DFT results

GaLi₃N₂ [Ia3̄], (110) biaxial strain, ε = -2% | DD-RSH-CAM+SOC | theoretical E_gap 4.52 eV [observed: unstrained GaLi3N2 (Ia-3): optical gap = 4.15 eV (optical absorbance)]
NbW3Se7Te [P3m1] | rev-vdW-DF2 | theoretical E_gap 0.00 eV
AgFeSnSe4 [Imma] | HSE06 (remark: doubtful) | theoretical E_gap 0.47 eV
8H-SiC, (112̄0) biaxial strain, ε = -2.4% | HSE06 | theoretical E_gap 2.36 eV [observed: unstrained SiC (8-layer polytype, P63mc): band gap = 2.8 eV (optical)]
Ti5Cu3Al2 [P3m1] | HSE06 | theoretical E_gap 0.00 eV
zinc-blende HgSe [F-43m] | sX-LDA | theoretical E_gap 0.00 eV [observed: band gap = 0.0 eV (zero-gap material)]
CrCsSb₂S₇ [C2], two-up, one-down spin sequence | HSE06 (remark: doubtful: the step to a band edge, which was taken from another method's bands, may not hold here) | theoretical E_gap 2.15 eV
Co₂Rh₂Ru₃ [C2/m] | r2SCAN | theoretical E_gap 0.00 eV
YF₃ [P6₃/mmc] | WC | theoretical E_gap 7.34 eV
Mg₂Pb₅Se₂Te₅ [R3m], +1.5% biaxial strain in (0001), no Poisson relaxation | HSE06 | theoretical E_gap 0.98 eV
TaNaI₆ [C2/m], (010) biaxial strain, ε = +2% | HSE06+D3 | theoretical E_gap 1.76 eV
C₁₀F₈ [P2₁/c], external pressure of 1 GPa | HSE06+D3(BJ) | theoretical E_gap 4.03 eV